Q: What does DFT-r2SCAN give for AlFe$_8$Mn$_3$S$_{16}$ [Pm]?
A: The ΔH$_f$ is -0.71 eV/atom.

Task: estimate the r2SCAN+rVV10 result for LaMoO$_6$Y [Aea2].
Answer: V/N 13.7 Å³ per atom

Task: estimate the DFT-r2SCAN result for AsBiCa$_2$O$_6$ [Cmc2$_1$].
Answer: net magnetic moment μ 0.00 μ_B/atom

Task: estimate the DFT-PBE result for CuMn2SnSe4 [I-42m].
Answer: V/N 25.5 Å³ per atom

Task: estimate the r2SCAN+U result for Li4Ti3O8 [C2] (element: Li).
Answer: avg. E$_{bind}$ of interstitial Li 1.75 eV/atom, average open-circuit voltage (OCV) for Li insertion 1.75 V, volume increase of the Li-filled structure relative to the unfilled host -0.5 % and ΔE vs. competing phases (Li-filled host) 2 meV per atom

Q: What does DFT-PBE give for F$_6$MnPt [R-3]?
A: The V/N is 14.7 Å³ per atom.
As measured, it has a volume of 13.30 Å³/atom (diffraction).

Q: What does DFT-r2SCAN give for B$_5$CoTa$_2$ [Cmcm]?
A: The V/N is 8.8 Å³ per atom.

Task: estimate the DFT-r2SCAN result for CdN$_2$Sr$_2$ [I4/mmm].
Answer: ρ 5.16 g/cc, energy above the lowest-energy combination of other phases 41 meV per atom and energy of cohesion 3.39 eV/atom

Task: estimate the DFT-r2SCAN result for LaMn$_2$Ni$_3$ [Amm2].
Answer: ΔH$_f$ -0.20 eV/atom

Q: What does r2SCAN+D4 give for Cl$_3$I$_3$O$_7$S$_2$ [P1]?
A: The V/N is 22.8 Å³ per atom.

Task: estimate the r2SCAN+rVV10 result for Cl$_4$CuRb$_2$ [I4/mmm].
Answer: V/N 26.9 Å³ per atom
In experiments on Cl4CuRb2 (Cmce), the volume is 28.70 Å³/atom (diffraction).

Q: What does DFT-r2SCAN give for BGe$_3$Th$_5$ [P6$_3$/mcm]?
A: The V/N is 25.4 Å³ per atom.

Task: estimate the DFT-HSE06 result for K2SiP2 [Ibam].
Answer: net magnetic moment μ 0.00 μ_B/atom

Task: estimate the r2SCAN+rVV10 result for K2NaAu3Bi2 [R3m].
Answer: V/N 28.3 Å³ per atom

Q: What does DFT-r2SCAN give for Ba$_2$CaO$_6$Pu [P2$_1$/c]?
A: The ρ is 6.75 g/cc, the energy above the lowest-energy combination of other phases is -45 meV per atom and the energy of cohesion is 5.77 eV/atom.

Task: estimate the DFT-r2SCAN result for BiCu$_2$NaO$_4$ [Imm2].
Answer: largest atomic magnetic moment 0.49 Bohr magnetons, J$_s$ 0.00 T and energy of the lowest non-ferromagnetic order relative to the ferromagnetic state -66 meV per magnetic atom

Q: What does DFT-r2SCAN give for Lu4Ga2O [I4/mmm]?
A: The calculated bandgap is 0.00 eV.

Q: What does the learned potential PET-MAD, at its own relaxed structure and not DFT's give for Pa$_3$Sb$_5$Ti [P6$_3$/mcm]?
A: The equilibrium volume predicted by a machine-learned interatomic potential is 24.68 Å³ per atom, the MLFF-predicted E$_{form}$ after MLFF relaxation is -0.758 eV/atom and the MLIP energy above competing phases (MLIP-relaxed structures) is -37 meV per atom.

Task: estimate the DFT-r2SCAN result for Ge5P4 [C2/m].
Answer: ΔH$_f$ 0.01 eV/atom

Q: What does DFT-HSE06 give for HoAgSe2 [I41md] (remark: 4f levels left out)?
A: The calculated lowest direct bandgap is 2.55 eV.

Task: estimate the r2SCAN+rVV10 result for Cu$_2$H$_2$Ni$_6$O$_9$ [C2/m].
Answer: ρ 6.24 g/cc and energy of cohesion 4.65 eV/atom

Q: What does DFT-HSE06 give for HoHSe [P-6m2] (remark: 4f levels left out)?
A: The calculated lowest direct bandgap is 2.82 eV.

Task: estimate the DFT-PBE result for Br$_3$CaTl [Cmcm].
Answer: ρ 4.70 g/cc, energy above the lowest-energy combination of other phases -5 meV per atom and energy of cohesion 3.21 eV/atom

Task: estimate the DFT-r2SCAN result for Rb$_3$TaTe$_4$ [I-43m].
Answer: ρ 4.51 g/cc and energy of cohesion 3.38 eV/atom